Cl1 F1 Li2 [P4/mmm] / AM05 / volume: 13.0 Å³ per atom
Co3 Ge1 Si2 Ti3 [P-6] / WC / density of states within about 0.2 eV of the Fermi energy: 0.750 states/eV per atom
rutile VO2 [P42/mnm] / PBEsol / net magnetization: 0.33 Bohr magnetons per atom
CuC5N3H4S [P21], at 4 GPa / r2SCAN+D3(BJ) / unit-cell edge length a: 3.483 Å / b: 10.23 Å / unit-cell parameter c: 7.824 Å / density ρ: 2.458 g/cm3 / average nearest-neighbour interatomic distance: 1.224 Å / shortest S–neighbor distance in the first coordination shell: 1.625 Å
Ge1 O8 Si2 W1 [P3m1] / PBE0@PBE / computed E_g: 4.34 eV
Ga5 In2 P7 [R3m], +1.5% biaxial strain in the (0001) plane / PBE / unit-cell edge length a: 4.042 Å / unit-cell parameter c: 68.08 Å / density ρ: 4.112 g/cm3 / average nearest-neighbour interatomic distance: 2.412 Å / shortest Ga–neighbor distance in the first coordination shell: 2.376 Å / longest Ga bond length in the first coordination shell: 2.450 Å
Ga1 I3 O9 [P63] / CHGNet 0.3.0 (machine-learned potential) / volume: 14.9 Å³ per atom [experiment: volume 14.56 Å³/atom (290 K, diffraction)]
Hf2 K1 O6 Sc1 [Amm2], at 10 GPa / r2SCAN / volume: 12.9 Å³ per atom
As1 In8 P7 [Fmm2], +2% biaxial strain in the (001) plane / PBEsol / energy difference ΔE with respect to the unstrained lattice: 5.331 meV atom⁻¹ / direction-averaged in-plane stress σ_ip (positive for tension): 1.628 GPa
Co2Ni2SiGe3 [Pm], +0.8% biaxial strain in the (001) plane / LDA / density of states within about 0.2 eV of the Fermi energy: 0.363 states/eV per atom / energy difference ΔE with respect to the unstrained lattice: 1.464 meV atom⁻¹ / direction-averaged in-plane stress σ_ip (positive for tension): 2.330 GPa
Ag3 Co3 Fe2 [P4mm], +2.4% uniaxial strain along [100] / PBE (remark: doubtful) / degree of spin polarisation around E_F: -52.78 %
B2 P1 Sb1 [P3m1] / PET-MAD-S 1.6 (machine-learned potential) (remark: without LO-TO splitting) / maximum zone-center phonon frequency (no LO-TO splitting): 773 1/cm